Simulation summary

Crystal  Space group  Case  Method  Remark  Calculated energy gap [eV]  experimental value
W₂MoSiC₄  P3m1  P3m1-type order, 20% pairs of dissimilar atoms  DFT-HSE06  -  0.00  -
C₁₀H₄N₂S₂  P1̄  -  DFT (LDA)  -  1.68  -
Ru₇Al₃  C2/m  -  HSE12s  -  0.00  -
Pd5S5O3  Cm  -  PBEsol+DMFT  -  0.00  -
niobium disulphide  R3̄m  +2.4% biaxial strain in (0001), no Poisson relaxation  DFT (LDA)  -  0.00  unstrained NbS2 (P63/mmc): band gap 0 eV (a metal, no gap)
Ba₂LaTaO₆  R3̄  +0.75% axial strain in the [11̄00] direction  DFT-r2SCAN  doubtful: the cells may differ in a second way, such as a distortion that only some of them made, so their differences needn't come from the stated change  4.10  -
Nb₆MoRu  I4/mmm  -  DFT-PBEsol  -  0.00  -
CsRb3P2Br10  Pmm2  at 0.5 GPa  r2SCAN+D3(BJ)  -  2.45  -